ferruccite (NaBF4) by r2SCAN+D3(BJ)-ATM => volume 11.4 Å³/atom [expt.: volume = 12.11 Å³/atom (diffraction)]
Ti3Ag [Pm-3n], -3% biaxial strain in the (001) plane by HSE06 => volume 16.1 Å³/atom [expt.: unstrained Ti3Ag (P4/mmm): volume = 17.31 Å³/atom (diffraction)]
Ni3Ca2As [R-3m] by PBEsol => volume 15.4 Å³/atom
NbAlSr2O6 [Fm-3m] by PBEsol => volume 11.7 Å³/atom
Pt3Nb [Fmmm] by PBEsol => volume 15.4 Å³/atom [expt.: Pt3Nb (P21/m): volume = 15.35 Å³/atom (diffraction)]
K2PbBr4 [C2/m] by rev-vdW-DF2 (remark: doubtful: it relaxed to a cell whose proportions differ from the given one's by over 8%) => volume 35.6 Å³/atom
Cu2Pt2AsPS4 [Cm] by LDA => volume 16.4 Å³/atom
Ru3CaB2 [P6/mmm] by MS-PBEl => volume 13.2 Å³/atom
In5AgSe8 [P-42m] by PET-MAD-S 1.6 (machine-learned potential) => volume 29.0 Å³/atom [expt.: volume = 27.86 Å³/atom (diffraction)]
AuSb [Cmcm] by WC (remark: doubtful: it relaxed to a cell whose proportions differ from the given one's by over 8%) => volume 23.5 Å³/atom
Te3SeO8 [Ama2] by r2SCAN+D3(BJ) => volume 15.8 Å³/atom [expt.: Te3SeO8 (P-1): volume = 14.64 Å³/atom (diffraction)]
PbInI2Br [Cm] by r2SCAN+rVV10 => volume 39.2 Å³/atom
HgBe2SSe2 [Cmc21] by PBE0 => volume 19.3 Å³/atom
Sr2Mg2PdPtSi4 [C222], +2.25% biaxial strain in the (100) plane by LDA => volume 19.3 Å³/atom
Rh3Ir [P-6m2] by AM05 => volume 13.6 Å³/atom
GaAl2As3 [R3] by LDA => volume 22.4 Å³/atom